First-principles data

formula & symmetry & system & theory & average volume per atom [A^3/atom] & expt. \\
\hline
cubic TaWMoRu intermetallic & F$\bar{4}$3m & (001) plane strained biaxially by +3% & PBE & 16.5 & - \\
tetragonal Fe$_7$CoPdNi$_5$ intermetallic & P4mm & (001) plane strained biaxially by -1.5% & PBEsol & 11.0 & - \\
orthorhombic Ge$_5$Si & Imm2 & - & optB86b-vdW & 23.2 & - \\
trigonal SiC (carborundum) & P3m1 & (10$\bar{1}$0) plane strained biaxially by +1.2% & GFN1-xTB (tight binding) & 11.5 & unstrained SiC (R3m): volume = 10.33 Å³/atom (diffraction) \\
K2NiF4-type O$_4$Sr$_2$Zr & - & at 8 GPa & PBEsol & 14.4 & - \\
rhombohedral silver lithium chloride (AgLiCl$_2$) & R$\bar{3}$m & +0.5% [0001] uniaxial strain & PBEsol & 18.5 & - \\
rhombohedral ZnSe (zinc(II) selenide) & R3m & - & LDA & 22.2 & ZnSe (F-43m): volume = 22.55 Å³/atom (diffraction) \\
tetragonal magnesium copper oxide (MgCu$_2$O$_4$) & I4$_1$/a & at 6 GPa & WC & 9.3 & - \\
trigonal Ge$_2$SiZr & P3m1 & - & PBEsol & 24.7 & - \\
Fe6PdNi & P4/mmm & -1.5% biaxial strain in the (001) plane & PBEsol & 11.7 & - \\
rhombohedral CsGa$_7$ intermetallic & R$\bar{3}$m & -4.5% [1$\bar{1}$00] uniaxial strain & PET-OMAD-S (machine-learned potential) & 22.0 & unstrained CsGa7 (R-3m): volume = 22.97 Å³/atom (diffraction) \\
monoclinic I$_2$SSb$_2$Se & P2$_1$/m & -0.8% [001] uniaxial strain & PET-MAD-S 1.6+D3(BJ) (machine-learned potential) & 30.9 & - \\
LiAlNb2O6 & Pmm2 & at 6 GPa & r²SCAN & 11.0 & - \\
CdI2-type magnesium diiodide & - & (0001) plane strained biaxially by -1.2% & PBE+D3(BJ) & 32.9 & unstrained MgI2 (P-3m1): volume = 34.18 Å³/atom (150 K, diffraction) \\
tetragonal strontium zirconium lead oxide (Sr$_2$ZrPbO$_6$) & P4/mmm & - & PBE & 15.1 & - \\
TaVCo6 & P-6m2 & - & PBEsol & 11.0 & - \\
monoclinic lanthanum vanadium oxide (La$_2$V$_2$O$_9$) & C2/m & - & PET-OMat-S (machine-learned potential) & 13.7 & - \\
orthorhombic titanium hafnium niobium selenide (TiHf$_2$NbSe$_8$) & Cmm2 & - & PBEsol & 23.8 & - \\
cubic lithium thallium chloride (LiTlCl$_3$) & Fm$\bar{3}$m & - & LDA & 31.1 & - \\
orthorhombic tantalum niobium oxide (TaNbO$_5$) & Cmcm & - & vdW-DF-cx & 18.9 & - \\
monoclinic Al$_3$In$_3$PSb$_5$ & Pm & - & PBEsol & 30.1 & - \\
monoclinic indium tantalum chloride (InTaCl$_8$) & P2 & - & PBE+D3(BJ) & 27.6 & - \\
monoclinic titanium molybdenum nitride (TiMoN$_2$) & Cc & - & PBEsol & 9.6 & - \\
trigonal GeSiSn & P3m1 & -2.4% [0001] uniaxial strain & GFN1-xTB (tight binding) & 26.0 & - \\